{"compound": "wurtzite GaN with Be on 8.33% of the cation sites and O on 8.33% of the anion sites", "system": "stress-free, one quasi-random Ga44Be4N44O4 cell", "method": "DFT-PBEsol", "remark": "not checked against measurements", "lattice constant a [Å]": 3.155, "lattice constant c [Å]": 5.132}
{"compound": "Be/Ti co-substituted wurtzite AlN with cation-site fractions of 25% Be and 25% Ti", "system": "stress-free, one quasi-random Al24Be12Ti12N48 cell", "method": "DFT (LDA)", "remark": "not checked against measurements", "lattice constant a [Å]": 3.107, "lattice constant c [Å]": 4.687}
{"compound": "layered hexagonal (held flat) Al0.67Sc0.33N with Y on 2.08% of the cation sites", "system": "stress-free, one quasi-random Al31Sc16YN48 cell", "method": "DFT (LDA)", "remark": "not checked against measurements", "lattice constant a [Å]": 3.424, "lattice constant c [Å]": 4.243}
{"compound": "o-ZrO2 (Pca2₁, polar)", "system": "(101) film at +1% biaxial strain", "method": "DFT (LDA)", "remark": "not checked against measurements", "lattice constant a [Å]": 5.215, "lattice constant b [Å]": 5.066, "lattice constant c [Å]": 5.035}
{"compound": "Zn/W co-substituted wurtzite GaN with cation-site fractions of 12.5% Zn and 4.17% W", "system": "stress-free, one quasi-random Ga40Zn6W2N48 cell", "method": "DFT-PBEsol", "remark": "not checked against measurements", "lattice constant a [Å]": 3.206, "lattice constant c [Å]": 5.204}
{"compound": "Ni3Sb", "space_group": "Pmmn", "system": "with the a axis shorter than b", "experiment": "a = 4.301, b = 5.35, c = 4.526 Å (diffraction, on the paper's own axes)", "method": "RPBE", "lattice constant a [Å]": 4.3224, "lattice constant b [Å]": 5.3793, "lattice constant c [Å]": 4.5904}
{"compound": "wurtzite Al0.75Sc0.25N alloyed with In at 4.17% of the cation sites", "system": "stress-free, one quasi-random Al34Sc12In2N48 cell", "method": "DFT-HSE06", "remark": "not checked against measurements", "lattice constant a [Å]": 3.235, "lattice constant c [Å]": 5.041}
{"compound": "Pca2₁ HfO2 with 6.25% La on cation sites, compensated by vacancies on 1.56% of O sites", "system": "(111) film at +1% biaxial strain, one quasi-random Hf30La2O63 cell", "method": "r2SCAN+rVV10", "remark": "not checked against measurements", "lattice constant a [Å]": 5.284, "lattice constant b [Å]": 5.066, "lattice constant c [Å]": 5.109}